Simulation summary

SevenNet-0 (machine-learned potential) predicts that NbMoIr6 (P-6m2, hexagonal) has a volume of 15.0 Å³ per atom. PBE predicts that B2NP (P3m1, trigonal) (+2% (11-20) biaxial strain, out-of-plane dimension fixed) (remark: without LO-TO splitting) has a highest zone-center phonon frequency of 898 cm⁻¹. PET-MAD-S 1.6 (machine-learned potential) predicts that ordered Cd0.5Zn0.5Te (P3m1, trigonal) has a volume of 31.8 Å³ per atom. PET-OMat-S (machine-learned potential) predicts that In2GaAlSbAs3 (Cm) (-3% uniaxial strain along [100]) has a volume of 27.8 Å³ per atom. rev-vdW-DF2 predicts that NbWS2Te2 (P-6m2, hexagonal) (under biaxial strain of -1.2% in the (0001) plane) has a volume of 21.5 Å³ per atom. r²SCAN+D3(BJ) gives K3NbO8 (I-42m, tetragonal) a calculated band gap of 3.30 eV. mBJ predicts that Ge5HfN8 (Pm, monoclinic) has a calculated band gap of 2.88 eV. MACE-MPA-0+D3(BJ) (machine-learned potential) predicts that ZrSnS3Se (P3m1, trigonal) (under biaxial strain of -1.2% in the (0001) plane) has an energy relative to the unstrained cell of 3.368 meV/atom and a mean in-plane stress, positive in tension of -2.014 GPa. PBE predicts that wurtzite ZnSe (P63mc) (+1.5% biaxial strain in the (0001) plane) has a mean electron effective mass of 0.09 electron masses. In the lab, unstrained ZnSe (F-43m) shows an electron mass of 0.145 m_e (single crystal, polaron mass, cyclotron resonance). rev-vdW-DF2 predicts that Ge2BiSb3Se8 (C222, orthorhombic) has a calculated band gap of 0.00 eV. MACE-MPA-0 (machine-learned potential) gives B2 ScRu (-3.6% uniaxial strain parallel to [001]) a volume of 16.3 Å³ per atom. In experiments on unstrained ScRu (Pm-3m), the volume is 16.43 Å³/atom (diffraction). r²SCAN+rVV10 predicts that Sb2Sr2CaFe2O8 (I4/mmm, tetragonal) has a net magnetic moment of 0.47 μB per atom. PET-OMAD-S (machine-learned potential) gives LaLuAl2O6 (I-42m, tetragonal) (+2.4% uniaxial strain parallel to [001]) an energy relative to the unstrained cell of 4.520 meV/atom and a uniaxial stress, positive in tension of 5.658 GPa. SevenNet-l3i5+D3(BJ) (machine-learned potential) predicts that Li3AgH4 (R-3m, rhombohedral) has a volume of 8.6 Å³ per atom. PBE gives Ba2Bi2O5 (P21/c, monoclinic) (under biaxial strain of +2.4% in the (001) plane) an energy relative to the unstrained cell of 6.202 meV/atom and a mean in-plane stress, positive in tension of 2.196 GPa. HSE06 predicts that B2Te5 (I4/m) has a calculated band gap of 1.06 eV. PBEsol gives Cd2ZnSSe2 (Cm, monoclinic) (under biaxial strain of -1% in the (100) plane) an energy relative to the unstrained cell of 1.244 meV/atom and a mean in-plane stress, positive in tension of -0.680 GPa. HSE06 gives ordered NaGa0.5Al0.5O2 (P-3m1, trigonal) a calculated band gap of 2.75 eV. r²SCAN+rVV10 predicts that Zr3Si3N8 (R3) (remark: doubtful: it includes the strain energy of another functional's geometry) has a formation energy of -1.39 eV per atom. PBEsol gives a nanosheet of NbReS4 an electron affinity of 4.55 eV. PBEsol gives Mo6SbS8 (R-3, rhombohedral) a lattice constant a of 9.079 Å, a lattice constant c of 11.16 Å, a density of 5.963 g/cm³ and a mean distance to the nearest neighbour of 2.409 Å. PBE+U gives Eu3AlO4F (I4/mcm) a lattice constant a of 6.828 Å and a lattice constant c of 11.26 Å. MACE-MPA-0 (machine-learned potential) gives ordered Mg0.25Cd0.25Zn0.5O (Amm2, orthorhombic) (-1% uniaxial strain parallel to [100]) a volume of 14.0 Å³ per atom. SevenNet-0+D3(BJ) (machine-learned potential) gives LiAgF2 (R-3m) a volume of 12.1 Å³ per atom. PBE predicts that SiNbCN (P4/mmm, tetragonal) has a resistivity times mean free path, ρλ (in the basal plane) of 5.713 10⁻¹⁶ Ω m² and a resistivity times mean free path, ρλ (along c) of 6.256 10⁻¹⁶ Ω m². PBE+D3(BJ) gives ordered InTe0.125S0.125Se0.75 (Cm, monoclinic) (under biaxial strain of +0.8% in the (100) plane) a volume of 30.0 Å³ per atom. PBEsol gives TaSbO5 (Pm, monoclinic) a lowest optical phonon at the zone centre (negative if imaginary) of 64.16 cm⁻¹. rVV10 gives HfRu3AlN3 (P-6m2, hexagonal) a formation energy of -0.21 eV per atom. PBEsol gives AlB4N3As2 (Cm, monoclinic) a mean distance from the As site to its 2 nearest neighbours of 2.145 Å. r2SCAN predicts that AlBN2 (P3m1, trigonal) has a density of 3.325 g/cm³, a mean distance to the nearest neighbour of 1.642 Å, a lattice constant a of 2.857 Å, a lattice constant c of 4.648 Å and a mean distance from the Al site to its 4 nearest neighbours of 1.818 Å. PET-OMat-S (machine-learned potential) gives Y3InC (Pm-3m) (+2.4% biaxial strain in the (110) plane) a volume of 24.8 Å³ per atom. PBE predicts that ordered Cd0.5Hg0.5Te (P3m1, trigonal) (uniaxial [11-20] strain of +1%, laterally clamped) has an energy relative to the unstrained cell of 0.567 meV/atom and a uniaxial stress, positive in tension of 0.492 GPa.